tetragonal Ni4PtFe2Mn (P4/mmm); MACE-MPA-0 (machine-learned potential); wavenumber of the lowest-lying optical phonon at the Brillouin zone centre (negative if imaginary) 119.0 cm⁻¹
TiIn7 (Fm-3m); OFR2; E_form 0.0 eV atom⁻¹
rhombohedral Zn4CsP3 (R-3m); MACE-MPA-0 (machine-learned potential); volume per atom 22 Å³/atom [experiment: Zn4CsP3 (P4/mmm): volume = 21.56 Å³/atom (200 K, diffraction)]
rhombohedral Pt2Ag3Ti3 (R-3m); PBEsol+SOC; electronic DOS in a window of about ±0.2 eV centered on the Fermi energy 1.132 states/eV per atom
trigonal Mg5Hg3S7Se (P3m1); PBE0@PBE; computed E_gap 2.2 eV
monoclinic Sn2TeSe6 (C2/m); r²SCAN+rVV10; E_form -0.3 eV atom⁻¹
tetragonal Zn4GeTeSe4 (I4/m); PET-OMat-S (machine-learned potential); wavenumber of the lowest-lying optical phonon at the Brillouin zone centre (negative if imaginary) -91.78 cm⁻¹
monoclinic Pt2K4Te3Se (Cm), +1.6% biaxial strain in the (100) plane, other dimensions held; r2SCAN meta-GGA; hole effective mass (harmonic mean over directions) 1.443 mₑ; ΔE vs. the undeformed cell 3.685 meV per atom; mean in-plane stress σ∥ (positive = tensile) 1.175 GPa
monoclinic Al4CuRu (C2/m), -3% uniaxial strain along [100]; r2SCAN meta-GGA; longest Cu bond length in the first coordination shell 3.204 Å; mean ε_trans 1.071 %
triclinic C16H22O8 (P-1), at 3 GPa; HSE06+D3(BJ); computed direct band gap 3.804 eV; hole effective mass (harmonic mean over directions) 2.305 mₑ
Cs3KRb2O6 (Imm2), +2.4% biaxial strain in the (001) plane; DFT (PBEsol); hole effective mass (harmonic mean over directions) 2.151 mₑ; ΔE vs. the undeformed cell 3.759 meV per atom; mean in-plane stress σ∥ (positive = tensile) 1.200 GPa
Ba4SbTe2I (I4/mmm); evGW@r²SCAN; computed E_gap 1.8 eV
tetragonal Pd9Co2Mn (P4/mmm); DFT (PBEsol); electronic DOS in a window of about ±0.4 eV centered on the Fermi energy 1.236 states/eV per atom; spin polarization P close to the Fermi level -43.65 %; Voigt–Reuss–Hill shear modulus 75.53 GPa; E_Hill 200.9 GPa; single-crystal elastic constant C11 255.6 GPa; single-crystal elastic constant C12 171.1 GPa
rhombohedral Sc2Te3 (scandium(III) telluride) (R-3c); DFT-LDA; computed direct band gap 0.354 eV
tetragonal Ni6PtSn (P4/mmm); WC; magnetic moment 0.2 μB/atom
orthorhombic NiCo3Ir (Imm2), +2% biaxial strain in the (010) plane; rVV10; electronic DOS in a window of about ±0.4 eV centered on the Fermi energy 1.404 states/eV per atom; largest on-site spin moment 1.721 μ_B; ΔE vs. the undeformed cell 8.129 meV per atom; mean in-plane stress σ∥ (positive = tensile) 5.098 GPa
orthorhombic Ni5Co4FeMn2 (Pmm2), +1.5% biaxial strain in the (001) plane; DFT (PBEsol); volume per atom 11 Å³/atom
Hg3ZnS2Se2 (Cmm2); DFT (PBEsol); E_form -0.3 eV atom⁻¹
cubic AlIrZrSr (F-43m); HSEsol; electron effective mass m* 0.26 mₑ
tetragonal Sb4GaAs5 (I-4); r2SCAN meta-GGA; E_form 0.1 eV atom⁻¹
orthorhombic Sc5SbTe4 (Immm); DFT (PBEsol) (remark: without LO-TO splitting); maximum zone-center phonon frequency (no LO-TO splitting) 224 cm⁻¹
orthorhombic ordered MgSe0.125Te0.875 (Pmm2); mTASK; computed direct band gap 4.753 eV
tetragonal AlSr3O4F (I4/mcm); r2SCAN meta-GGA; computed direct band gap 5.383 eV
Pd2MnGa (Fm-3m); MACE-MPA-0 (machine-learned potential); volume per atom 15 Å³/atom
tetragonal CuPtSrGe2 (I-4m2); r2SCAN meta-GGA; electronic DOS in a window of about ±0.2 eV centered on the Fermi energy 0.459 states/eV per atom
Ti3InN (Pm-3m), -1.6% uniaxial strain along [001]; SevenNet-l3i5+D3(BJ) (machine-learned potential); volume per atom 14 Å³/atom
γ-lithium phosphate; PET-OMAD-S (machine-learned potential); wavenumber of the lowest-lying optical phonon at the Brillouin zone centre (negative if imaginary) 88.06 cm⁻¹
trigonal Re7Nb2 (P-3m1); MACE-MPA-0 (machine-learned potential); volume per atom 16 Å³/atom
tetragonal Zn4BeSe5 (I-4), on the lattice of BeCd4Se5; HSE06 hybrid DFT; computed direct band gap 1.972 eV; hole effective mass (harmonic mean over directions) 0.304 mₑ
orthorhombic IrTeBr (Pmmn); DFT (PBEsol) (remark: doubtful: it includes the strain energy of another functional's geometry); E_form -0.2 eV atom⁻¹
trigonal InCdKCl6 (P312); r2SCAN meta-GGA (remark: doubtful); hole effective mass (harmonic mean over directions) 4.749 mₑ
CoCr2Se4 (C2/m), +3% biaxial strain in the (001) plane, other dimensions held; HSE06 hybrid DFT; electronic DOS in a window of about ±0.2 eV centered on the Fermi energy 0.217 states/eV per atom; spin polarization P close to the Fermi level 82.43 %; largest on-site spin moment 3.185 μ_B